First-principles data

compound	space group	case	experimental value	method	remark	result
Ni3RuGeSi3	Pm	-	-	LAK	-	N(E) within ~0.2 eV of EF 0.222 states/eV per atom
Ge2ZrHfO6	Amm2	-	-	MACE-MPA-0 (machine-learned potential)	-	cell volume per atom 14.5 Å³ per atom
Mo2S3Se	P2_1/m	-	-	GFN1-xTB (tight binding)	doubtful: it relaxed to a cell whose proportions differ from the given one's by over 8%	relative energy vs. Pmm2 ordering 6.097 meV/atom
CeTe (cerium monotelluride)	Fm-3m	-	volume = 31.95 Å³/atom (diffraction)	MACE-MPA-0 (machine-learned potential)	-	cell volume per atom 32.2 Å³ per atom
WSiC2	P3m1	P3m1 order with 38% unlike pairs	-	PET-OMat-S (machine-learned potential)	-	cell volume per atom 11.7 Å³ per atom
HfZr2TiO8	Cmm2	-3% biaxial strain in the (001) plane	-	hybrid DFT (HSE06)	-	computed bandgap 4.39 eV
VTaO5	I4mm	using the TaNbO5 cell parameters	-	LDA+U	doubtful: the gap is so narrow that the bands may be crossed or inverted	computed bandgap 0.09 eV
CsGeClI2	Pmmm	-	-	PBEsol0	-	computed Eg^dir 3.349 eV